DFT results

Rb3Li2RhF9 in P-3m1 / r²SCAN / in-plane electron effective mass m*_ab 17 m0
Fr2Al2As2O7 in Imm2, No. 44 / r²SCAN / per-atom electron population of the occupied O(2p) states 5.1 / centroid of the occupied O 2p PDOS (E_VBM = 0) -2.85 eV
indium manganite (MnInO3) in P21/m, No. 11 / HSE06 / maximum absolute local magnetic moment on Mn (atomic-sphere integration) 3.19 Bohr magnetons [measured: MnInO3 (hexagonal manganite, P63cm): ordered moment = 3.25 μB (for Mn, 1.5 K, neutron powder diffraction)]
Au8In2Sn in Immm, No. 71 / r²SCAN / ρλ along the worst axis 18.7 ×10⁻¹⁶ Ω m²